Calculated properties

According to PBE, the (100) surface of lanthanum lutetium sulfide (LaLuS$_3$) (P2$_1$/m, #11) (20.6 Å film) has a surface formation energy of 0.6 J m⁻².

At the PBEsol level, SnGeSc2Sb2S8 (C222) (remark: doubtful: the gap is so narrow that the bands may be inverted) shows an electron effective mass of 0.19 mₑ.

According to MACE-MPA-0+D3(BJ) (machine-learned potential), a sheet of InGaSeTe (R3m) (2 layers) has a cleavage energy of 0.4 J m⁻².

According to SevenNet-0 (machine-learned potential), niobium replacing titanium in B27-titanium monoboride (1 in 16) has a ΔE$_{sub}$ of 0.1 eV.

According to r²SCAN+D3(BJ), a two-dimensional (2D) nanosheet of ordered In$_{0.5}$Ga$_{0.5}$S (R3m, #160) (2 layers) has a calculated bandgap of 1.8 eV.

At the PBEsol level, gallium replacing mercury (site 2 of 3) in Hg$_3$Cd$_3$S$_5$Se (P3m1, #156) (1 in 9) shows a lattice constant a of 4.180 Å, a length of lattice vector c of 20.29 Å, an average distance from the impurity site to the 4 nearest atoms of 2.330 Å and an atomic volume change ΔΩ/Ω$_0$ of -0.647 %.

At the r2SCAN level, a neutral tin-on-manganese antisite defect in ilmenite-type manganese metastannate (40-atom cell) shows a total spin moment per cell of 5 Bohr magnetons and a largest atomic spin magnetic moment of 4.155 Bohr magnetons.

According to MACE-MPA-0 (machine-learned potential), a neutral indium-on-gallium antisite defect (next to 3 As and 1 P) in GaIn$_2$PAs$_2$ (P1, #1) (24-atom cell, from the pure elements) has a formation energy E$_f$ of 0.2 eV.

At the r2SCAN level, ordered GeS$_{1.4}$Se$_{0.6}$ (P3m1, #156) shows a density of states N(E) averaged over approximately E$_F$ ± 0.4 eV of 0.121 states/eV per atom.

According to PET-MAD-S 1.6 (machine-learned potential), orthorhombic iron ditelluride has an atomic volume of 21 Å^3/atom. Experiment gives it a volume of 21.44 Å³/atom (diffraction).

According to PBEsol, a neutral boron interstitial in dinickel boride (Ni$_2$B) (I4/mcm, #140) (24-atom cell, Ni-rich) has a formation energy E$_f$ of 3.2 eV.

At the PET-OMat-S (machine-learned potential) level, a neutral niobium-on-tungsten antisite defect in niobium tungsten selenide (NbWSe$_4$) (P$\bar{6}$m2, #187) (24-atom cell, from the pure elements) (remark: doubtful: it includes the strain energy of another functional's geometry) shows a formation energy E$_f$ of -1.1 eV.

According to revTPSS, Sr2CoReO6 (I4/m) has a largest atomic spin magnetic moment of 2.354 Bohr magnetons.

According to PBEsol, a neutral nitrogen vacancy defect (next to 3 Nb and 3 Ta) in titanium tantalum niobium nitride (TiTaNb$_2$N$_4$) (P3m1, #156) (32-atom cell, from the pure elements) has a formation energy E$_f$ of 4.6 eV.

According to PBE, the (100) surface of platinum dibismuthide (PtBi$_2$) (I4/mmm, #139) (5.1 Å film) has a vacuum work function of 4.0 eV.

At the r²SCAN+rVV10 level, Sn7C (P-43m) shows an atomic volume of 29 Å^3/atom.

According to HSE06@PBE, a two-dimensional (2D) nanosheet of tin molybdenum oxide (SnMoO$_5$) (P2$_1$/m, #11) (2 layers) has a CBM depth below vacuum of 5.4 eV.

At the PET-MAD-S 1.6 (machine-learned potential) level, mercury zinc telluride (Hg$_2$ZnTe$_3$) (Cc, #9) shows a bulk modulus K of 42 GPa.

According to MACE-MPA-0 (machine-learned potential), the (100) surface of PbSiGe$_2$ (Pmn2$_1$, #31) (6.3 Å film) has a surface formation energy of 0.5 J m⁻².

At the PBEsol level, the (10-10) surface of wurtzite ZnTe (P63mc) (14.8 Å film) shows a surface formation energy of 0.3 J m⁻². In the lab, ZnTe (F-43m) shows a surface energy of 0.56 J/m² ((110) face, fracture energy, fracture experiments).

At the HSE06@PBE level, the (11-20) surface of SnSi5 (P3m1) (4.0 Å film, hydrogen-capped) shows a calculated bandgap of 2.8 eV.

At the PBEsol level, the (11$\bar{2}$0) surface of intermetallic CoNiCu (P3m1, #156) (3.7 Å film) shows a magnetic moment of 0.9 μB/atom.

According to PET-OMat-S (machine-learned potential), a neutral Cl vacancy (site 1 of 2) in a sheet of Sc4COCl4 (20-atom cell, from the pure elements) has a formation energy E$_f$ of 3.9 eV.

According to r2SCAN, lanthanum replacing barium in intermetallic Ba$_3$Ac (P6$_3$/mmc, #194) (1 in 18) has a density of states N(E) averaged over approximately E$_F$ ± 0.4 eV of 1.692 states/eV per atom.